Computed values

Task: estimate the GGA-PBE result for CePb2TaO6 (space group R3) (remark: doubtful).
Answer: density 8.413 g/cm^3 and average nearest-neighbor distance at the 6-coordinate Ce site 2.394 Å

Task: estimate the LAK result for HfV3O8 (space group Cmmm, #65).
Answer: density of states within about 0.4 eV of the Fermi energy 0.392 states/eV per atom, spin polarization near the Fermi level 99.99 % and maximum local spin moment 1.141 μB

Q: What does HSE06 hybrid DFT give for MgZn3O4 (space group Pmm2, #25) (+1.6% uniaxial strain along [100], other dimensions held)?
A: The calculated bandgap is 2.81 eV.
As measured, Mg0.25Zn0.75O (alloy, wurtzite, P63mc) has a band gap of 3.8 eV (film, 300 K, optical absorption).

Q: What does GGA-PBE give for SrSnS3 (space group Pnma, #62) (+3% uniaxial strain along [100])?
A: The reciprocal of the direction-averaged inverse hole effective mass is 0.841 m0.

Task: estimate the SevenNet-0 (machine-learned potential) result for VFe2Al (space group Fm-3m).
Answer: V/N 11.6 A^3/atom

Q: What does GGA-PBE give for a two-dimensional crystal of ScGe2SbS5 (+1.5% biaxial strain in its plane)?
A: The calculated lowest direct bandgap is 0.875 eV.

Q: What does GGA-PBEsol give for GaAlO3 (space group R3c) (-3% uniaxial strain along [0001])?
A: The V/N is 9.0 A^3/atom.

Q: What does PET-OMAD-S (machine-learned potential) give for GePb5C5Sn (space group Cm, #8)?
A: The V/N is 19.7 A^3/atom.

Q: What does r2SCAN meta-GGA give for Ta2Si3C2Ge3 (space group R3m, #160)?
A: The V/N is 15.9 A^3/atom.

Task: estimate the GFN1-xTB (tight binding) result for W2TiMoSe8 (space group Pmm2, #25) (remark: doubtful: it relaxed to a cell whose proportions differ from the given one's by over 8%).
Answer: V/N 19.0 A^3/atom

Task: estimate the PET-OMat-S (machine-learned potential) result for delafossite CuAlO2 (space group R-3m, #166).
Answer: V/N 10.2 A^3/atom
When it is measured, the volume is 10.04 Å³/atom (diffraction).

Task: estimate the HSE06@PBE result for β-GaSe (space group P63/mmc, #194).
Answer: calculated lowest direct bandgap 1.558 eV
In the lab, GaSe (P63/mmc) shows a smallest direct gap of 1.97 eV (powder, diffuse reflectance).

Q: What does GGA-PBEsol give for Cu2Al2Se3Te (space group C2, #5) (-0.8% uniaxial strain along [100])?
A: The calculated bandgap is 0.94 eV.

Task: estimate the GGA-PBE result for RhCoCuNi (space group Pmm2, #25) (Pmm2 order with 100% unlike pairs).
Answer: density of states within about 0.4 eV of the Fermi energy 1.226 states/eV per atom, spin polarization near the Fermi level -55.01 %, maximum local spin moment 1.959 μB and E_rel (reference: Pmm2 ordering, 50% unlike pairs) -29.07 meV per atom

Q: What does PET-OMat-S+D3(BJ) (machine-learned potential) give for BiSbSeTe2 (space group R3m, #160)?
A: The V/N is 30.6 A^3/atom.

Q: What does PET-OMat-S (machine-learned potential) give for Mg3Zn2S5 (space group Immm, #71) (-2% uniaxial strain along [010])?
A: The V/N is 17.3 A^3/atom.